DFT results

GLLB-SC gives Ge4SSe2Te [Pm] an electron effective mass m* of 0.25 m₀.

PBE0@PBE predicts that HfLiKN2 [#115] has a calculated lowest direct bandgap of 4.380 eV.

Stillinger-Weber (force field) gives ZnCd2S3 [#44] (P = 1.5 GPa) an average volume per atom of 22.5 Å3/atom.

PBE+D3(BJ) predicts that AgAlS2 [R3m] has a structural energy difference relative to the I-42d form of 2.03 meV atom⁻¹.

PBE predicts that HgCd3Mg2Te6 [#8] (biaxially strained by +2% in the (100) plane) has a calculated lowest direct bandgap of 0.681 eV.

PBE gives SnSi3C4 [#38] (under uniaxial strain of +1.6% in the [100] direction, other dimensions fixed) an electron effective mass m* of 0.30 m₀.

WC predicts that Fe3Mn [#187] has a density of electronic states g(E) within roughly 0.2 eV on either side of the Fermi level of 1.149 states/eV per atom.

PBE+D3(BJ) gives cinnabar-type HgSe (biaxially strained by +1% in the (0001) plane) a strain perpendicular to the (0001) plane of -0.835 %.

LDA gives Al3B3N4P2 [#156] a density of electronic states g(E) within roughly 0.4 eV on either side of the Fermi level of 0.141 states/eV per atom.

r2SCAN+D3(BJ) gives trigonal Se [#154] (biaxially strained by +1% in the (0001) plane) an energy difference ΔE with respect to the unstrained lattice of 0.199 meV atom⁻¹ and a mean in-plane stress (negative in compression) of 0.190 GPa.

PBE gives Co9Fe [#38] a heat of formation of 0.02 eV per atom.

PW91 gives Sn2Ge3SiN8 [Cm] (+1.2% uniaxial strain along [001]) a calculated lowest direct bandgap of 1.020 eV.

PBE+D3 gives AlBNP [#187] (biaxially strained by +0.75% in the (0001) plane) an energy difference ΔE with respect to the unstrained lattice of 2.866 meV atom⁻¹ and a mean in-plane stress (negative in compression) of 4.095 GPa.

PBE+D3(BJ) gives TiSeS [#164] (uniaxial [11-20] strain of -0.8%) an average transverse strain of 0.143 %.

r2SCAN predicts that Sn2BiNaO6 [#99] (P = 4.5 GPa) has a reciprocal of the direction-averaged inverse hole effective mass of 1.827 m₀.

GLLB-SC gives vacancy-ordered double perovskite SnCs2Cl6 [#225] a calculated E_gap of 5.09 eV. Experimentally, it has an optical gap of 4.89 eV (powder, diffuse reflectance).

PBEsol predicts that Y2TaNbO8 [C2] (-2.25% biaxial strain in the (100) plane) (remark: doubtful) has an electron effective mass m* of 1.50 m₀.

r2SCAN gives CdNa [#59] (uniaxial [100] strain of -1.2%) a calculated E_gap of 0.00 eV.

rev-vdW-DF2 gives PdSeS [#29] (biaxially strained by -0.8% in the (001) plane) (remark: doubtful) an energy difference ΔE with respect to the unstrained lattice of 0.778 meV atom⁻¹.

SevenNet-0 (machine-learned potential) gives ZrAl2BaO6 [#123] a lowest q = 0 optical phonon frequency ν_opt (minus sign if imaginary) of -244.2 cm^-1.

HSE06@PBE predicts that Nb2O5 [#139] has a calculated E_gap of 2.90 eV. Measurements on Nb2O5 (amorphous) find a band gap of 3.4 eV.

LDA gives cubic SrTiO3 [Pm-3m] (started as Pm-3m) a calculated E_gap of 1.80 eV. Measurements on it find a band gap of 3.25 eV (perovskite, ellipsometry).

HSE06@PBE gives open-framework Si (Si24) a calculated lowest direct bandgap of 1.137 eV. Experiment gives Si (Cmcm) a smallest direct gap of 1.39 eV (powder, optical absorption edge).

MACE-MPA-0 (machine-learned potential) gives Ta2NbCN2 [Pm] (+0.75% uniaxial strain along [010]) an average volume per atom of 11.7 Å3/atom.